DFT results

At the PBEsol+D3(BJ) level, zinc sulfate (I$\bar{4}$) (remark: doubtful: it relaxed to a cell whose proportions differ from the given one's by over 8%) shows a volume of 13.1 Å³/atom. As measured, ZnSO4 (Pnma) has a volume of 11.48 Å³/atom (diffraction).
At the HSE03 level, a neutral Se vacancy in a sheet of Sn2S3Se (36-atom cell) shows an electron affinity of 5.00 eV.
According to DFT-PBE, a (1 0 1)-oriented tetragonal HfNbO4 surface (P4/mmm) (11.6 Å film) has a density of states within about 0.2 eV of the Fermi level of 0.775 states/eV per atom.
At the revPBE level, a nanosheet of TiMoSe$_4$ shows a work function of 5.48 eV.
At the PBE0@PBE level, the (100) surface of Pb$_5$Se$_3$Te$_2$ (C2/m) (film thickness 6.4 Å) shows a computed smallest direct gap of 2.040 eV.
According to PBE+D3(BJ), InGaSe$_2$ (P1) (remark: doubtful: the cell and its end members may not have kept one structure) has an energy of mixing from InSe and GaSe in the C2/m structure of 6.601 meV/atom.
At the PET-OMat-S (machine-learned potential) level, the (11$\bar{2}$0) surface of La$_3$LuO$_6$ (P3m1) (film thickness 7.7 Å) shows a surface energy of 0.86 J/m2.
At the PET-OMAD-S (machine-learned potential) level, RbKW2O6 (Fm-3m) (remark: doubtful: the cell and its end members may not have kept one structure) shows an energy of mixing from KWO3 and RbWO3 in the Pm-3m structure of 1.667 meV/atom.
At the r2SCAN+rVV10 level, ZrPI (P3m1) shows a bulk modulus of 30 GPa.
At the LDA+SOC level, BiSbSTe$_2$ (R3m) (remark: doubtful: the gap is so narrow that the bands may be inverted) shows a hole mass (harmonic mean over directions) of 0.114 m_e.
According to DFT-PBEsol, P replacing O (next to 1 Al and 2 Ga) in GaAlO$_3$ (Cc) (on 1 of 24 sublattice sites) has a net spin moment of the cell of 1 μB and a largest spin moment on one atom of 0.338 μB.
At the DFT (LDA) level, Cu replacing Ni (site 1 of 2) in CoNi$_3$Si$_8$ (Pmmm) (on 1 of 6 sublattice sites) (remark: doubtful: it includes the strain energy of another functional's geometry) shows a substitution energy of 2.09 eV.
At the PET-MAD-S 1.6 (machine-learned potential) level, the (10$\bar{1}$0) surface of HgZnSe$_2$ (P6$_3$mc) (film thickness 3.6 Å) shows a surface energy of 0.24 J/m2.
At the DFT (LDA) level, the (010) surface of TiVO$_4$ (Cmmm) (film thickness 13.2 Å) shows a work function of 5.70 eV.
At the DFT (LDA) level, the (11$\bar{2}$0) surface of ScAlN$_2$ (P3m1) (film thickness 10.0 Å) shows an electron affinity of 2.38 eV.
According to PBE+D3(BJ), WMoTe4 (Cm) has a lattice constant a of 13.88 Å, a lattice constant b of 3.509 Å, a lattice constant c of 6.078 Å, a density of 8.965 g/cm³, a mean distance to the nearest neighbour of 2.718 Å and a β of the conventional cell of 98.41 °.
At the DFT-PBEsol level, a film with its surfaces parallel to the (001) planes of cobalt (approx. thickness 14 Å, Ni instead of the outermost Co) shows a density of states within about 0.2 eV of the Fermi level of 1.209 states/eV per atom, a spin polarisation near the Fermi level of -74.11 % and a largest spin moment on one atom of 1.694 μB.
According to rVV10, a nanosheet of aluminum nitride (P$\bar{6}$m2) (2 layers thick) (remark: doubtful) has an electron affinity of 3.27 eV. Measurements on AlN (P63mc) find an electron affinity of 1.9 eV.
At the DFT-r2SCAN level, CdBiS$_2$I (C2/m) shows a density of 6.181 g/cm³, a mean distance to the nearest neighbour of 2.682 Å, a lattice constant a of 13.44 Å, a lattice constant b of 4.112 Å, a lattice constant c of 9.977 Å and a β of the conventional cell of 92.84 °.
At the SevenNet-l3i5 (machine-learned potential) level, a neutral Ge vacancy (site 4 of 7) in SiGe$_7$ (P3m1) (32-atom host supercell, Ge-rich regime) shows a defect formation energy of 1.56 eV.
According to DFT-r2SCAN, the (110) surface of W$_2$MoSi$_6$ (I4/mmm) (film thickness 4.5 Å) has a density of states within about 0.2 eV of the Fermi level of 0.600 states/eV per atom.
According to DFT-PBEsol, the (10$\bar{1}$0) surface of rhenium (P6$_3$/mmc) (film thickness 9.6 Å) has a surface energy of 3.57 J/m2.
At the DFT-PBE level, the (11$\bar{2}$0) surface of ZnSiPAs (R3m) (film thickness 3.9 Å) shows an electron affinity of 4.38 eV.
At the DFT-PBEsol level, β-copper(I) chloride (remark: doubtful: it includes the strain energy of another functional's geometry) shows an energy of formation of -0.40 eV/atom. As measured, CuCl (F-43m) has a formation enthalpy of -137.2 kJ/mol.
According to r2SCAN+D3(BJ), the (010) surface of LiTi$_2$O$_4$ (Imm2) (film thickness 6.0 Å) (remark: doubtful) has a density of states within about 0.2 eV of the Fermi level of 0.165 states/eV per atom.
According to DFT-r2SCAN, the (11$\bar{2}$0) surface of Al$_2$PAs (P3m1) (film thickness 11.9 Å) has an ionization energy of 5.77 eV.
At the revPBE+D3 level, a nanosheet of romarchite (tin monoxide) (1 monolayer) shows an ionization energy of 5.10 eV. Experimentally, SnO (P4/nmm) has an ionisation energy of 4.65 eV (film, p-type, measured in air, photoelectron spectroscopy in air).
According to DFT (LDA), a nanosheet of chromium thiophosphate (C2/m) (1 monolayer) has an ionization energy of 5.63 eV.
According to DFT-r2SCAN, the (001) surface of pyrite-type iridium oxide (film thickness 7.3 Å) has a work function of 5.53 eV.
At the PBE+D3 level, Al$_5$InP$_4$As$_2$ (Cm) shows an energy of formation of -0.52 eV/atom.
At the DFT-PBE level, TiMoAl$_4$ (P2/m) shows a lattice constant a of 6.409 Å, a lattice constant b of 3.908 Å, a lattice constant c of 7.830 Å, a density of 4.479 g/cm³, a mean distance to the nearest neighbour of 2.664 Å and a β of the conventional cell of 107.9 °.
According to DFT-PBE, Mn replacing Zr in ZrWC (P3m1) (on 1 of 9 sublattice sites) has a density of states within about 0.4 eV of the Fermi level of 0.509 states/eV per atom, a spin polarisation near the Fermi level of 1.14 %, a net spin moment of the cell of 2.15 μB and a largest spin moment on one atom of 2.458 μB.